Calculated properties

Nb3C2 (niobium carbide) (P4/mbm) by PET-MAD-S 1.6 (machine-learned potential) → average volume per atom 12.2 Å³ per atom
GaAl3PSb3 (R3m) by DFT-PBEsol → average volume per atom 27.0 Å³ per atom
Sr-La-Zn-Ag compound SrLa2Zn3Ag3 (P-62m) by PET-OMat-S (machine-learned potential) → average volume per atom 24.8 Å³ per atom
Ti-Nb compound TiNb11 (Cmmm), uniaxial strain ∥ [100]: -2% by PET-OMat-S (machine-learned potential) → average volume per atom 18.2 Å³ per atom
Na2AgAuTe2 (sodium silver gold telluride) (P-6m2) by DFT-PBEsol → average volume per atom 25.9 Å³ per atom
Ca-Ag-In compound Ca3Ag2In (P4/mmm) by rMS-RPBEl → average volume per atom 27.5 Å³ per atom
indium tantalate (P1) by DFT (r2SCAN) → average volume per atom 12.2 Å³ per atom [expt.: InTaO4 (P2/c): volume 11.98 Å³/atom (diffraction)]
YCuO3 (R-3c) by DFT (r2SCAN) → average volume per atom 10.6 Å³ per atom
ordered Mg0.25Cd0.75Te (Fmm2) by PET-OMat-S (machine-learned potential) → average volume per atom 35.9 Å³ per atom
In2GaAl2BAs6 (P1), ordered Cm structure with 50% unlike-atom pairs by DFT-PBEsol → average volume per atom 22.7 Å³ per atom
C3H3BrN2O3 (P21/m) by r²SCAN+rVV10 → average volume per atom 11.4 Å³ per atom
Ag2BiSbO4 (C2) by DFT (r2SCAN) (remark: doubtful: two programs disagree under PBEsol) → average volume per atom 17.2 Å³ per atom